DFT results

When the (110) surface of fluorite-type CoSi2 (Fm-3m) (7.5 Å film) is calculated with PBEsol, the density of states within about 0.2 eV of the Fermi energy is 0.645 states/eV per atom.
When Ta2Se3S (P3m1) is calculated with rev-vdW-DF2, the ΔHf is -0.9 eV per atom.
We ran r2SCAN on TiPdGe (P-62m) and found that its cell volume per atom is 16 Å³ per atom. When TiPdGe (P-62m) is measured, the volume is 15.52 Å³/atom (293 K, diffraction).
When N at the C position (NC) (site 4 of 8) in trigonal Mo3Si5C8 (P3m1, no. 156) (dopant: N, 12.5%) is calculated with revTPSS, the density of states within about 0.4 eV of the Fermi energy is 0.419 states/eV per atom.
When neutral antisite Cd on the Zn sublattice (CdZn) in trigonal ZnCd2MgS4 (P3m1, no. 156) (+0.5% biaxial strain in the (0001) plane, 32-atom supercell) is calculated with PBEsol, the average outward displacement of the defect's nearest neighbors is 0.138 Å and the displacement d_max of the most displaced host atom is 0.155 Å.
When HfZrNb2W2 (Pmma) is calculated with LDA (remark: doubtful), the density of states within about 0.4 eV of the Fermi energy is 0.863 states/eV per atom.
When orthorhombic PdCo2(100) surface (Immm, no. 71) (slab thickness = 3.9 Å) is calculated with PBEsol, the average nearest-neighbor distance ⟨dNN⟩ is 2.377 Å, the film thickness t from the outermost nuclear positions is 2.655 Å and the smallest interatomic separation is 2.259 Å.
When tetragonal Ni2LaGe2(100) surface (I4/mmm, no. 139) (slab thickness = 8.3 Å) is calculated with PBEsol, the density of states within about 0.2 eV of the Fermi energy is 0.685 states/eV per atom.
We ran PBE+D3(BJ) on trigonal GaIn3TeSe3 (P3m1, no. 156) and found that its unit cell dimension a is 4.033 Å and its cell length c is 16.81 Å.
When hexagonal manganese monoantimonide(11-20) surface (P63/mmc, no. 194) (slab thickness = 4.0 Å) is calculated with PBEsol, the theoretical energy gap is 0.0 eV.
When monoclinic In2SbGa6Al3P12 (C2, no. 5) is calculated with PET-OMAD-S (machine-learned potential), the B0 is 72 GPa.
We ran LDA on monoclinic Ti2LiNaO4 (C2/m, no. 12) and found that its theoretical energy gap is 0.0 eV.
When a 2D sheet of Al2TeS is calculated with LAK (remark: doubtful), the ionization energy is 5.1 eV.
We ran PBE+D3(BJ) on Li substituting for Be (site 1 of 2) in Be3ZnO4 (I-42m) (under +0.5% of biaxial strain in the (001) plane, 1 in 15) and found that its cell spin magnetic moment is 1 μB and its largest atomic spin magnetic moment is 0.109 μB.
We ran PBEsol on cubic copper vanadium selenide (P-43m, no. 215) and found that its ΔHf is -0.5 eV per atom.
We ran PBEsol on C15 Ni2Ca and found that its unit cell dimension a is 7.070 Å. Measurements on it find a = 7.252 Å (cubic Laves phase, powder XRD).
When orthorhombic VWO4(100) surface (Cmmm, no. 65) (slab thickness = 13.3 Å) is calculated with PBE, the average nearest-neighbor distance ⟨dNN⟩ is 1.905 Å, the film thickness t from the outermost nuclear positions is 12.79 Å and the smallest interatomic separation is 1.770 Å.
When orthorhombic MoGeSi (Cmcm, no. 63) is calculated with PBE, the unit cell dimension a is 4.640 Å, the lattice constant b is 8.074 Å, the cell length c is 4.635 Å, the theoretical density is 7.524 g/cc, the average nearest-neighbor distance ⟨dNN⟩ is 2.643 Å and the smallest interatomic separation is 2.639 Å.
We ran LDA on monoclinic CuAgF4(001) surface (P21/c, no. 14) (slab thickness = 8.0 Å) and found that its density of states within about 0.2 eV of the Fermi energy is 0.527 states/eV per atom.
When Be2Zn4S3Se3 (Cm) is calculated with PBE+D3 (remark: doubtful: it includes the strain energy of another functional's geometry), the ΔHf is -0.8 eV per atom.
We ran PBE on O3-TiNaO2(11-20) surface (R-3m, no. 166) (slab thickness = 9.0 Å) and found that its average nearest-neighbor distance ⟨dNN⟩ is 2.059 Å, its film thickness t from the outermost nuclear positions is 8.067 Å and its smallest interatomic separation is 1.921 Å.
We ran r²SCAN+rVV10 on rhombohedral Sb2SSeTe (R3m, no. 160) and found that its theoretical minimum direct band gap is 0.626 eV.
We ran PBEsol on neutral interstitial Si (Si(i)) in trigonal GeSiCSn (P3m1, no. 156) (supercell size: 36 atoms) and found that its displacement d_max of the most displaced host atom is 0.298 Å.
When orthorhombic CuMg2(010) surface (Fddd, no. 70) (slab thickness = 6.7 Å) is calculated with LDA, the electron work function is 3.9 eV.